Simulation summary

[HSEsol] In2PdNi (space group P4/mmm): calculated band gap = 0.00 eV
[DFT-HSE06] ordered PbS0.6Se0.4 (space group R-3m), uniaxial [0001] strain of -1.5%: calculated band gap = 0.68 eV
[LDA (VWN)] YZrAs2 (space group R-3m): density of states within about 0.2 eV of the Fermi level = 0.443 states/eV per atom, mean Fermi velocity = 5.600 10⁵ m/s
[DFT-r2SCAN] CaNb2O6 (space group C2/m), (001)-plane biaxial strain: +0.5%: energy relative to the unstrained cell = 0.475 meV/atom, mean in-plane stress, positive in tension = 1.100 GPa
[WC] Mg2ZnO3 (space group P4/nmm) (remark: doubtful: it includes the strain energy of another functional's geometry): formation energy = -2.43 eV per atom
[DFT-PBEsol] AuGaS2 (space group I-42m): static dielectric constant = 9.8
[BEEF-vdW] MgYZnGa (space group F-43m): lowest optical phonon at the zone centre (negative if imaginary) = 125.4 cm⁻¹
[rVV10] Li2MgBr4 (space group Cmmm), shear strain of +0.75% between the [100] and [001] directions: lowest optical phonon at the zone centre (negative if imaginary) = 68.61 cm⁻¹
[DFT-PBEsol] Ga5N2As3 (space group Imm2): volume = 17.4 Å³ per atom
[DFT-PBEsol] TiNbGe (space group Pmmn), on the lattice of TiMoGe: electron-phonon coupling constant λ = 0.478, electrons' mean free path at 300 K = 3.987 nm
[DFT (LDA)] Cr3Si-type Mo3Si: volume = 14.2 Å³ per atom; vs experiment: volume 14.61 Å³/atom (diffraction)
[HISS+SOC] BaCa4Bi2O2 (space group Pmm2): electron effective mass = 0.16 electron masses
[DFT-r2SCAN] Ta3TiMo2 (space group P4/mmm): volume = 17.0 Å³ per atom
[GFN1-xTB (tight binding)] Ge7Si (space group R3m): lowest optical phonon at the zone centre (negative if imaginary) = 43.00 cm⁻¹
[DFT-PBEsol] RuAl5 (space group P-3m1): bulk modulus = 106 GPa
[DFT-r2SCAN] InBNP (space group Pmc21): density of states within about 0.2 eV of the Fermi level = 0.066 states/eV per atom